Calculated properties

Chlorine substituting for fluorine in SrY₂F₈ [P4/mmm] (1/24 substitution) was studied in HSE, where its unit-cell parameter a equals 5.416 Å, its unit-cell parameter c equals 5.943 Å, its ⟨dNN⟩ (dopant site, 8-fold coordination) equals 2.882 Å and its relative change in mean atomic volume equals 1.988 %.
Mo substituting for Nb (next to 8 Nb) in Nb3Ru [Fm-3m] (1 in 24) was studied in r²SCAN, where its unit-cell parameter a equals 6.424 Å, its ⟨dNN⟩ (dopant site, 8-fold coordination) equals 2.764 Å and its relative change in mean atomic volume equals -0.314 %.
In experiments on WCo3 (P63/mmc), a = 5.12, c = 4.116 Å (quoted from experiment). D019 WCo₃ was studied in r²SCAN, where its unit-cell parameter a equals 5.053 Å and its unit-cell parameter c equals 4.111 Å.
Within r²SCAN, BeZnSi₂As₄ [I4̄] is found to have a unit-cell parameter a of 5.470 Å and a unit-cell parameter c of 10.80 Å.